Simulation summary

## AlB2-type CrB2
AM05 results
DOS within ~0.2 eV of E_F: 0.833 states/eV per atom
mean Fermi speed: 2.869 10⁵ m/s
degree of spin polarisation around E_F: 26.44 %
maximum local spin moment: 0.204 Bohr magnetons
expt.: ordered moment 0.5 μB (for Cr, in a cycloidal order, by neutron scattering, on a very thin sample)

## ordered KI1.5Br0.5 [No. 12]
TASK results
remark: doubtful
m_h* (harmonic average over directions): 2.055 m0

## scandium cesium selenide (ScCsSe2) [No. 166]
PBEsol results
Debye temperature Θ_D from the average sound velocity: 247.5 K

## scandium iron gallium carbide (Sc2FeGaC) [No. 123]
r²SCAN+rVV10 results
volume: 14.8 Å^3/atom

## Pt5PdCo6 intermetallic [No. 71], biaxially strained by +2.4% in the (001) plane
EAM (force field) results
volume: 13.1 Å^3/atom

## strontium yttrium ruthenium oxide (Sr2YRuO6) [No. 123]
r2SCAN results
formation energy from the elements: -2.53 eV/atom

## ZrNi8 intermetallic [No. 139]
r2SCAN results
volume: 11.6 Å^3/atom

## C2H6Hg [No. 14]
DD-r²SCANH results
computed E_gap: 6.79 eV

## NaNCO [No. 8]
LDA results
remark: doubtful: it includes the strain energy of another functional's geometry
formation energy from the elements: -1.05 eV/atom

## WAu5 intermetallic [No. 65]
r2SCAN results
formation energy from the elements: 0.40 eV/atom

## Zr6FeNi intermetallic [No. 139]
r2SCAN results
DOS within ~0.2 eV of E_F: 0.954 states/eV per atom
degree of spin polarisation around E_F: -12.94 %
maximum local spin moment: 1.563 Bohr magnetons

## MnCoZn2 intermetallic [No. 139], external pressure of 3 GPa
HSE06 results
net magnetic moment μ: 1.30 Bohr magnetons per atom

## CoPt2Cu [P4/mmm]
SevenNet-0 (machine-learned potential) results
G_H: 52.01 GPa
Young's modulus E in the Hill approximation: 142.0 GPa
stiffness matrix element C11: 274.5 GPa
stiffness matrix element C12: 122.1 GPa
stiffness matrix element C13: 143.0 GPa
stiffness matrix element C33: 223.7 GPa

## ordered In0.5Ga0.5P0.75As0.25 [No. 156]
r²SCAN0 results
computed minimum direct band gap: 1.785 eV

## rubidium magnesium cadmium phosphide (RbMg3CdP3) [No. 25], constrained to the CsMg3CdP3 lattice
PBEsol results
G_H: 13.00 GPa
Young's modulus E in the Hill approximation: 33.64 GPa
polycrystalline Poisson's ratio ν (Hill average): 0.294
longitudinal sound velocity v_l (polycrystalline): 3.816 km/s
transverse wave speed c_T in a polycrystalline solid: 2.060 km/s

## Ba5YC6 [C2/m]
PBEsol results
volume: 22.4 Å^3/atom

## TaSi6C3Ge4 [No. 160]
PBEsol results
formation energy from the elements: 0.32 eV/atom

## yttrium lutetium tantalum oxide (YLu2TaO7) [No. 63], biaxially strained by +1.5% in the (001) plane
HSE06 results
distance from Y to its farthest first-shell neighbor: 2.642 angstrom
strain component in the direction normal to (001): -0.902 %

## calcium iridium oxide (CaIrO3) [No. 182], biaxially strained by +1% in the (0001) plane
LDA results
DOS within ~0.2 eV of E_F: 0.550 states/eV per atom

## vanadium boride (V5B6) [No. 65], biaxially strained by +1.2% in the (001) plane
PET-OMAD-S (machine-learned potential) results
volume: 8.7 Å^3/atom

## Rh2AgCu3 intermetallic [No. 123]
PET-OMat-S (machine-learned potential) results
bulk modulus B: 152 GPa

## 1T-ZrTe2 [P-3m1], +0.8% uniaxial strain along [1-100]
r²SCAN+D3(BJ) results
volume: 30.8 Å^3/atom

## ordered Ba0.5Sr0.5O2 [No. 12], external pressure of 16 GPa
sX-LDA results
computed minimum direct band gap: 3.997 eV
median energy of optical transitions: 12.07 eV

## rubidium chromium oxide (Rb3CrO4) [No. 121]
HSE06 results
net magnetic moment μ: 0.12 Bohr magnetons per atom